First-principles data

Zn4Mg5Ca2 (space group Immm, no. 71) by r2SCAN → cell volume per atom 21.9 Å³ per atom
InNa2KCl6 (space group R3, no. 146) by r2SCAN+rVV10 → cell volume per atom 26.4 Å³ per atom
Sc11Mg9Ni4 (space group Cmmm) by r2SCAN → cell volume per atom 20.7 Å³ per atom
Ir3Co3Nb2 (space group Pmmm, no. 47) by r2SCAN → cell volume per atom 13.6 Å³ per atom
RbKTe2 (space group P-62m) by r2SCAN+rVV10 → cell volume per atom 44.4 Å³ per atom
ZnIr2LaCa (space group Imm2, no. 44) by r2SCAN → cell volume per atom 21.1 Å³ per atom
Al2IrRh (space group P4/mmm, no. 123) by r2SCAN → cell volume per atom 13.3 Å³ per atom
Cu6PdRh (space group P4/mmm, no. 123) by r2SCAN → cell volume per atom 12.3 Å³ per atom
FeMgO3 (space group R-3, no. 148) by r2SCAN+U → cell volume per atom 10.0 Å³ per atom
Ca4Y3ScTe8 (space group R-3m) by r2SCAN+rVV10 → cell volume per atom 29.6 Å³ per atom
Sn2GaBa2 (space group C2/m, no. 12) by r2SCAN → cell volume per atom 34.0 Å³ per atom
C3H7N3O5 (space group C2/c, no. 15) by r2SCAN+rVV10 → cell volume per atom 8.4 Å³ per atom [observed: volume 8.93 Å³/atom (150 K, diffraction)]
Cs2NaNiF6 (space group C2/m) by r2SCAN+U → cell volume per atom 16.6 Å³ per atom
ThRb6F12 (space group R-3, no. 148) by r2SCAN → cell volume per atom 23.2 Å³ per atom
ScTlGeCl6 (space group P312, no. 149) by r2SCAN+rVV10 → cell volume per atom 29.0 Å³ per atom
KHgCrCl6 (space group P-31c) by r2SCAN+U+rVV10 → cell volume per atom 27.2 Å³ per atom
UH12C8O6 (space group P-1) by r2SCAN+rVV10 → cell volume per atom 8.8 Å³ per atom [observed: volume 9.39 Å³/atom (298 K, diffraction)]
In3Te4 (space group C2/m, no. 12) by r2SCAN+rVV10 → cell volume per atom 31.5 Å³ per atom
SnLa2Ge (space group P2_1/m, no. 11) by r2SCAN → cell volume per atom 29.7 Å³ per atom
InPt3 (space group I4/mmm, no. 139) by r2SCAN → cell volume per atom 16.2 Å³ per atom [observed: InPt3 (Pm-3m): volume 15.86 Å³/atom (diffraction)]
BiHgBa2P (space group P2_1/m, no. 11) by r2SCAN+rVV10 → cell volume per atom 36.1 Å³ per atom
WMnBiO6 (space group Cc, no. 9) by r2SCAN+U → cell volume per atom 13.1 Å³ per atom
Mg30MnFeO32 (space group P4/mmm) by r2SCAN+U → cell volume per atom 9.4 Å³ per atom
Zr2Co3 (space group Immm) by r2SCAN → cell volume per atom 15.4 Å³ per atom